compound & symmetry & system & observed & functional & remark & result \\
\hline
rock-salt cesium fluoride & - & - & - & DFT-LDA & - & me* 0.39 mₑ \\
TaWMo2 & Cmm2 & - & - & GGA-PBE & doubtful: it includes the strain energy of another functional's geometry & E_form -0.05 eV per atom \\
IrCo3Si4 & R3 & -2% biaxial strain in the (0001) plane & - & DFT-LDA & - & theoretical Eg 0.00 eV \\
Bi4P3Cl3 & C2/m & (001) biaxial strain, ε = -1.5% & - & PBE+D3(BJ) & - & maximum first-shell bond length around phosphorus 2.842 Å; out-of-plane strain normal to (001) 1.565 % \\
HfTiO4 & Cmmm & on the lattice of GeTiO4 & HfTiO4 (orthorhombic, Pbcn): optical gap 3.42 eV (film, annealed, indirect allowed transition, XPS Hf:Ti 0.38:0.62, optical absorption) & GGA-PBEsol & - & theoretical Eg 2.43 eV \\
ZrNbBa2O6 & P4/mmm & under +2.25% shear between [110] and [001] & - & GGA-PBE & - & electronic density of states near the Fermi level (within about 0.2 eV) 0.235 states/eV per atom; energy difference ΔE with respect to the unstrained lattice 1.831 meV per atom; τ 1.779 GPa \\
platinum monogermanide & P213 & - & - & GGA-PBEsol & - & electronic density of states near the Fermi level (within about 0.2 eV) 0.315 states/eV per atom \\
wurtzite cadmium telluride & - & - & CdTe (P63mc): band gap 1.47 eV (film, UV-Vis absorption) & HSE & - & theoretical lowest direct band-gap energy E_dir 1.403 eV \\